compound; space group; system; theory; remark; result; experiment
monoclinic GaHfSbO₆; P2₁/c; without spin polarization; r²SCAN+rVV10; -; cell volume per atom 11 Å3/atom; -
hexagonal MnPtSi; P-62m; -; r2SCAN meta-GGA; -; "density 10.63 g/cc; atomization energy per atom 5.20 eV/atom; D(E_F) 0.387 per eV per atom"; -
Sr2ZnSeO6; R-3; -; r2SCAN meta-GGA; -; cell volume per atom 12 Å3/atom; -
monoclinic Au₂IrWSe₆; Pm; -; r²SCAN+rVV10; -; cell volume per atom 23 Å3/atom; -
Mn4Rh3Pt; I4/mmm; -; r²SCAN+rVV10; -; "highest magnetic moment on any atom 3.78 μB; J_s 0.00 T; absolute spin polarisation at the Fermi level 0.00 %; energy by which FM order is favored over the best competing order -9 meV per magnetic atom"; -
cubic HfNbFe₄; F-43m; -; r2SCAN meta-GGA; -; "highest magnetic moment on any atom 2.45 μB; J_s 1.04 T; absolute spin polarisation at the Fermi level 15 %; energy by which FM order is favored over the best competing order 82 meV per magnetic atom"; -
tetragonal CrNb₁₂O₁₀; P4/mmm; -; r2SCAN meta-GGA; -; net magnetic moment μ 0.0 μB per atom; -
TiNb2O6; P42/mnm; -; r²SCAN+U; -; E_f -3.0 eV/atom; -
monoclinic NbO₂; C2/m; -; r2SCAN meta-GGA; -; E_f -2.7 eV/atom; NbO2 (I41/a): formation enthalpy -795 kJ/mol (298 K)
monoclinic Mn₂CoNi₂Si; C2/m; -; r2SCAN meta-GGA; -; "highest magnetic moment on any atom 3.85 μB; J_s 0.00 T; absolute spin polarisation at the Fermi level 0.00 %; energy by which FM order is favored over the best competing order -11 meV per magnetic atom"; -
tetragonal TiVFe₂Ru₄; P4/mmm; -; r2SCAN meta-GGA; -; E_f -0.3 eV/atom; -
trigonal MnInO₂(BO₃); P3c1; -; r²SCAN+U; the magnetic order is undecided; "highest magnetic moment on any atom 2.72 μB; J_s 0.44 T; energy by which FM order is favored over the best competing order 0.0 meV per magnetic atom"; -
KClO3; P-6; -; DD-RSH-CAM; -; calculated bandgap 9.8 eV; KClO3 (P21/m): band gap 8.0 eV (reflection and photoemission yield spectra)
CuFeRh2O5; Cmc21; -; r²SCAN+U; -; "density 6.65 g/cc; E_compound − E_competing phases 54 meV/atom"; -
monoclinic ThC; C2/m; (11-1) slab; r2SCAN meta-GGA; -; surface energy per unit area 1.0 J/m2; -
orthorhombic Mn₂Ni₂SiAs; Pmc2₁; -; r2SCAN meta-GGA; -; "highest magnetic moment on any atom 3.64 μB; J_s 1.06 T; absolute spin polarisation at the Fermi level 62 %; energy by which FM order is favored over the best competing order 23 meV per magnetic atom"; -
monoclinic Rb₇K₂Pt₂C₄I₅; C2/m; light: sun, lifetime: 1, gap: HSE06, bands: semilocal, hole mobility: 1; a photovoltaic cell's simulation (drift-diffusion from r²SCAN+rVV10 and HSE06, with an input set by hand); with an input set by hand; "power conversion efficiency (PCE) under sunlight 16.6 %; V_oc under sunlight 0.83 V; short-circuit photocurrent normalised to incident solar power 261 mA/W; fill factor under solar illumination 76 %"; -
rhombohedral Mg₃RuO₆; R-3; -; r2SCAN meta-GGA; -; B_0 143 GPa; -
Ba2CuHgO4; P4/mmm; -; r2SCAN meta-GGA; -; net magnetic moment μ 0.0 μB per atom; -
tetragonal Cr₂MnGe; P4/mmm; -; r2SCAN meta-GGA; -; cell volume per atom 14 Å3/atom; -
monoclinic Au₂SnMoS₆; Pm; -; r²SCAN+rVV10; -; net magnetic moment μ 0.0 μB per atom; -
orthorhombic NiFe₂O₄; Pmma; (012) slab; r²SCAN+U; may be polar; surface energy per unit area 1.6 J/m2; -
TiGeO3; R-3; -; HSE06 hybrid DFT; -; "calculated lowest direct bandgap 2.46 eV; calculated E_g (with SOC) 1.99 eV"; -
tetragonal V₃Mn₂₀C₆; I4/mmm; -; r2SCAN meta-GGA; -; B_0 132 GPa; -
tetragonal SrMn₂Co₂Al₂Sn₂; P4mm; -; r2SCAN meta-GGA; -; energy by which the lowest altermagnetic ordering is favored over its best non-AM competitor -18.6 meV per magnetic atom; -
trigonal Mg₄VO₅; P-3m1; -; r2SCAN meta-GGA; -; cell volume per atom 9 Å3/atom; -
monoclinic CrRuTe₃; P2/c; -; r²SCAN+rVV10; -; E_f -0.3 eV/atom; -
monoclinic NiSi; C2/m; -; r2SCAN meta-GGA; -; calculated bandgap 0.0 eV; NiSi (Pnma): band gap 0 eV (metallic, no gap)
orthorhombic Sr₂MgP₂; Cmc2₁; -; diffusion Monte Carlo on cohesion (with LDA's fixed nodes); -; DMC cohesive energy 3.51 eV/atom; -
triclinic KSiNH₄F₁₄; P1; -; r2SCAN meta-GGA; -; cell volume per atom 13 Å3/atom; -
rhombohedral Rb₇Si₂O₇(NO₃); R3; -; r2SCAN meta-GGA; -; net magnetic moment μ 0.0 μB per atom; -
TeO3; C2/c; -; r2SCAN meta-GGA; -; B_0 62 GPa; -